Calculations on Be7C2N2 (No. 115) with DFT (r2SCAN) yield an average volume per atom of 6.8 A^3/atom. Calculations on ordered Cs0.5Rb0.5ScO2 (No. 187) with r2SCAN+rVV10 yield a ΔH_f of -2.94 eV per atom. With evGW0, we obtain for GaAlO3 (R-3) a theoretical band gap E_g of 7.39 eV. Experiment gives GaAlO3 (alloy, R-3c) a band gap of 6.45 eV (film, XPS energy-loss onset). Calculations on Zn3Ga7Ge3N13 (P63) with DFT (r2SCAN) yield an average volume per atom of 11.4 A^3/atom. With r2SCAN+rVV10, we obtain for CuGa3Te5 (No. 198) an average volume per atom of 29.3 A^3/atom. With DFT (r2SCAN), we obtain for Zr2OsPd2Hg2 (No. 139) a theoretical band gap E_g of 0.00 eV. With DFT (r2SCAN), we obtain for RhSnF7 (No. 74) a K_0 of 30 GPa. Calculations on Co4SiSb2 (No. 194) with DFT (r2SCAN) yield a ΔH_f of -0.08 eV per atom. Calculations on Ba6La3Cu6Ta3O25 (No. 47) with DFT (r2SCAN) yield a K_0 of 146 GPa. With r2SCAN+rVV10, we obtain for MoSb2O6(SO4)2 (No. 148) a ΔH_f of -1.50 eV per atom. With DFT (r2SCAN), we obtain for Sr5Ce2O8 (Cmcm) a ρ of 5.50 g/cm3, an energy relative to the most stable decomposition products of 31 meV/atom and a crystal binding energy relative to isolated atoms of 5.81 eV per atom. With DFT (r2SCAN), we obtain for Sc7TiP8(100) (No. 225) (remark: on the Sc3TiP4 side of (100), next to P and Ti) a r2SCAN energy of H2 fragments coadsorbed on neighboring sites of 1.23 eV. With hybrid DFT (HSE06), we obtain for YBiO4 (I41/amd) a theoretical smallest direct gap of 0.07 eV. With DFT (r2SCAN), we obtain for SrRuO4 (I41/amd) a ΔH_f of -1.78 eV per atom. With DFT (r2SCAN), we obtain for Ag3Hg(AsO4)Te (No. 198) an average volume per atom of 17.1 A^3/atom. With DFT (r2SCAN), we obtain for LiTlCuInS4 (I-4) an average volume per atom of 22.5 A^3/atom.